| compound | space group | system | experiment | method | remark | result |
|---|---|---|---|---|---|---|
| GdAuSn | P63mc | (10-10) facet, slab thickness = 4.0 Å | - | MACE-MPA-0 (machine-learned potential) | - | surface energy 1.02 J/m² |
| CdHg3S2Te2 | Amm2 | - | - | PET-MAD-S 1.6 (machine-learned potential) | - | mean atomic volume 30.5 Å^3/atom |
| TaMn | - | (110) film, about 13 Å thick, with Fe for the outermost Mn | - | DFT (PBEsol) | - | E_vac − EF 4.69 eV |
| manganese disulfide (MnS2) | R-3m | 2D sheet, thickness of 4 layers | - | DFT-LDA | - | density of states N(E) averaged over approximately EF ± 0.2 eV 0.537 states/eV per atom; spin polarization near EF -18.91 %; maximum local spin moment 2.333 μ_B; magnetocrystalline anisotropy energy (positive for an easy axis) -0.071 meV per atom; areal magnetocrystalline anisotropy energy density of the film (easy axis positive) -1.605 mJ/m²; atomic orbital magnetic moment (most magnetic element) 0.001 μ_B |
| 1T'-tungsten ditelluride | P21/m | 2D sheet, thickness of 3 layers | WTe2 (Pmn21): work function 4.9 eV ((001) face, laser ARPES) | optPBE-vdW | - | E_vac − EF 4.68 eV |
| LaBi3In4O12 | Pm | - | - | DFT (PBEsol) | - | ΔEf -1.75 eV per atom |
| WRhNi6 | I4/mmm | (100) surface, 7.3 Å film | - | r2SCAN meta-GGA | doubtful: it includes the strain energy of another functional's geometry | surface energy 2.57 J/m² |
| AsP3 | Cm | 2D sheet, thickness of 3 layers | - | r²SCAN+D3(BJ) | doubtful | ionization potential 5.69 eV |
| B-vanadium pentoxide | - | Sn replacing vanadium (Sn_{V}), site fraction 1/12 | undoped V2O5 (orthorhombic layered (Pmmn)): optical gap 2.38 eV (optical reflectance) | HSE06 hybrid DFT | - | calculated maximum gap around the Fermi energy 2.660 eV; calculated energy gap between occupied and unoccupied states 0.000 eV |
| La2Rh4Ge3Si | P-4m2 | Ag replacing Rh (AgRh) (site 1 of 3), site fraction 1/16 | - | DFT (PBEsol) | - | density of states N(E) averaged over approximately EF ± 0.4 eV 0.635 states/eV per atom |
| YAgZrS4 | Imma | - | - | vdW-DF | - | hole conductivity effective mass (directional harmonic mean) 0.426 m0 |
| Ni5GeAs2 | - | film with its surfaces parallel to the (001) planes, thickness: approx. 11 Å, indexing: ordered cell, substitution: Sb for outermost As | - | DFT (PBEsol) | - | mean nearest-neighbor separation 2.388 Å; distance between the outermost atomic planes 10.78 Å; nearest-neighbor distance between a substituted site and the rest of the film 2.580 Å |
| Sc4Si3 | I-43d | C substituting for Si, 1 in 12 | - | DFT (PBEsol) | - | density of states N(E) averaged over approximately EF ± 0.4 eV 0.504 states/eV per atom |
| Zr3Ta2AlC2 | P3m1 | (11-20) surface, 7.9 Å film | - | DFT (PBEsol) | - | E_vac − EF 3.34 eV |
| Fr2AgAuCl6 | I4/mmm | (100) facet, slab thickness = 10.9 Å | - | DFT (PBEsol) | - | surface energy 0.14 J/m² |
| NbPt6Ni2 | C2/m | (100) facet, slab thickness = 5.5 Å | - | HSE12s | - | calculated energy gap 0.00 eV |
| YPb3 | Pm-3m | - | volume 28.05 Å³/atom (diffraction) | DFT-LDA | - | mean atomic volume 26.7 Å^3/atom |
| Sr2AgAl | P21/m | (010) facet, slab thickness = 9.3 Å | - | DFT-LDA | - | density of states N(E) averaged over approximately EF ± 0.2 eV 0.829 states/eV per atom |
| Ti2Mo2S5Se3 | P3m1 | neutral S-site vacancy (VS) (site 4 of 5), 36-atom simulation cell | - | rev-vdW-DF2 | - | density of states N(E) averaged over approximately EF ± 0.4 eV 0.398 states/eV per atom |
| platinum silicide (PtSi) | I4/mcm | (100) facet, slab thickness = 8.2 Å | PtSi (Pnma): work function 5.4 eV (approximate mid-value of reported values) | r2SCAN meta-GGA | - | E_vac − EF 4.62 eV |
| Ta4Re3Ir | Pmmm | - | - | HSE06 hybrid DFT | - | transverse sound velocity vt of the polycrystalline aggregate 2.808 km s⁻¹; Debye temperature from elastic constants 369.4 K |
| ZrTi4Co | P4/mmm | (110) facet, slab thickness = 4.2 Å | - | DFT (PBEsol) | - | magnetization M 0.00 μB per atom |
| NdPd3S4 | Pm-3n | - | a = 6.686 Å (powder) | DFT (PBEsol) | - | lattice constant a 6.621 Å |
| NiPtBi2 | P-3m1 | - | - | PET-OMat-S (machine-learned potential) | - | ΔEf -0.14 eV per atom |